Computed values

According to MACE-MPA-0 (machine-learned potential), Al5N2As3 [#44] (remark: doubtful: it relaxed to a cell whose proportions differ from the given one's by over 8%) has a volume of 17 Å³ per atom. At the PBEsol level, Zr2NS [#194] shows a volume of 15 Å³ per atom. At the PBEsol+D3(BJ) level, AuInS2 [#115] shows a volume of 23 Å³ per atom. At the PBEsol+U level, Zn2PbO4 [#227] shows a volume of 12 Å³ per atom. At the HSE06 level, PdPt2Bi2 [#166] shows a volume of 21 Å³ per atom. According to r²SCAN, full-Heusler TiRu2Si has a volume of 13 Å³ per atom. According to r²SCAN, rutile WO2 [P42/mnm] (-1% biaxial strain in the (100) plane) has a volume of 11 Å³ per atom. In the lab, unstrained WO2 (P21/c) shows a volume of 11.09 Å³/atom (diffraction). At the HSE06 level, In7As2Sb5 [#160] (+1.5% [11-20] uniaxial strain) shows a volume of 33 Å³ per atom. According to PET-MAD-S 1.6 (machine-learned potential), V5Ag [#10] has a volume of 14 Å³ per atom. At the PBEsol level, CaMg5As4 [P-3m1] (-3% biaxial strain in the (10-10) plane) shows a volume of 21 Å³ per atom. According to r²SCAN, HfNb2 [#63] has a volume of 19 Å³ per atom. According to HSE06, CoPt3 [#221] has a volume of 15 Å³ per atom. In experiments on CoPt3 (Pm-3m), the volume is 14.06 Å³/atom (diffraction). According to PBEsol, RbMoTeO6 [#149] (+1% [0001] uniaxial strain) has a volume of 17 Å³ per atom. At the PBEsol level, In4S2Te3Se [#1] (-1% (010) biaxial strain) shows a volume of 31 Å³ per atom. According to r²SCAN, V5Cr [P4/mmm] has a volume of 13 Å³ per atom. According to HISS+SOC, AuCuHgGeS4 [#82] has a volume of 21 Å³ per atom. According to r²SCAN, Zr4NiPd [#97] has a volume of 19 Å³ per atom. At the PET-OMAD-S (machine-learned potential) level, Mg5S3SeTe [#44] (at p = 0.5 GPa) shows a volume of 25 Å³ per atom. At the HSE06 level, CdHg2ZnTe4 [#115] (+1% (110) biaxial strain) shows a volume of 34 Å³ per atom. According to r²SCAN, SrTiP2O8 [#12] has a volume of 13 Å³ per atom. In experiments on SrTiP2O8 (C2/c), the volume is 12.90 Å³/atom (293 K, diffraction). At the r2SCAN+D4 level, InGa2N2As [#156] (at p = 5 GPa) shows a volume of 15 Å³ per atom. At the PBEsol level, VCr2Rh9 [#164] shows a volume of 13 Å³ per atom. At the optB88-vdW level, Li2SnF6 [#162] shows a volume of 11 Å³ per atom. According to r²SCAN, In5GaAs2Sb4 [#5] (+3% (001) biaxial strain) has a volume of 33 Å³ per atom.